First-principles data

2H-WSSe (P6₃mc, #186), sheet, 2-layer by HSE06@PBE => calculated band gap 1.51 eV; vs experimental value: WSSe (P3m1): optical gap = 1.9 eV (film, 1 layer, 0 K, photoluminescence)
rock salt titanium mononitride (Fm-3m, #225), (110) surface, 7.5 Å thin film by PBEsol => calculated band gap 0.00 eV; vs experimental value: bulk TiN (rock-salt (B1), Fm-3m): band gap = 0 eV (a metal, no gap)
Ta₂Se₅ (Pmmn, #59) by r²SCAN+rVV10 => calculated band gap 0.72 eV
MoSe2 (Cm) by GW (G0W0@PBE) => calculated band gap 1.04 eV; vs experimental value: MoSe2 (2H, P63/mmc): band gap = 1.09 eV (bulk)
chromium sulfur bromide (Pmmn, #59), sheet, 2-layer by HSE06 => calculated band gap 1.81 eV; vs experimental value: CrSBr (Pmmn): optical gap = 1.33 eV (film, 3 layers, 4 K, micro-photoluminescence)
HfGeSi₄N₈ (Pm, #6) by GFN1-xTB (tight binding) => calculated band gap 2.12 eV
2H-tin(IV) sulfide (P-3m1, #164) by PBE+D3 => calculated band gap 1.20 eV; vs experimental value: band gap = 2.34 eV (indirect absorption edge at 5-300 K)
NbTiN₂ (P-6m2, #187), (11-20) surface, 8.9 Å thin film by PW91 => calculated band gap 0.00 eV
NbVO₄ (I-4m2, #119), (100) surface, 7.8 Å thin film by PBEsol => calculated band gap 0.00 eV
Mo2Ga5 (P4/mbm), (100) surface, 4.6 Å film by PBE => calculated band gap 0.00 eV
Ga₃InAs₄ (Cm, #8), (010) surface, 8.3 Å thin film by PBEsol => calculated band gap 1.33 eV; vs experimental value: In0.25Ga0.75As (alloy, F-43m): band gap = 1.18 eV (film, strained on GaAs, optical measurement)
anatase-type zirconium oxide (I4₁/amd, #141), (110) surface, 4.2 Å thin film by HSE06@PBE => calculated band gap 4.73 eV; vs experimental value: bulk ZrO2 (phase not stated): band gap = 5.8 eV (indirect)
TaTiC₂ (P4/mmm, #123) by LDA (VWN) => calculated band gap 0.00 eV
BiLiBr₄ (C2/m, #12) by HSE06@PBE => calculated band gap 3.18 eV
GaSc₂N₃, (10-10) film, ~8 Å thick ({211} of the parent cubic lattice), outermost Sc replaced by Bi by PBE => calculated band gap 0.16 eV
LiCs₂Cl₃ (Cmcm, #63), (110) surface, 12.6 Å thin film by PBE+D3 => calculated band gap 4.32 eV